Simulation summary

NaH in Fm-3m, +1.2% uniaxial strain along [001] by PBEsol (remark: without LO-TO splitting) -> highest optical phonon frequency at Γ 537 1/cm; vs experiment: unstrained NaH (Fm-3m): highest zone-centre phonon 500.3 cm⁻¹ (powder, zone-centre TO phonon)
CoPtAl2 in P3m1 by MACE-MPA-0 (machine-learned potential) -> elastic stiffness constant C44 44.05 GPa
TiHf2VSi4 in Pmmm by PBE -> electronic DOS in a window of about ±0.2 eV centered on the Fermi energy 0.588 states/eV per atom
WSe2, sheet by PBEsol+SOC -> conduction band minimum below the vacuum level 3.7 eV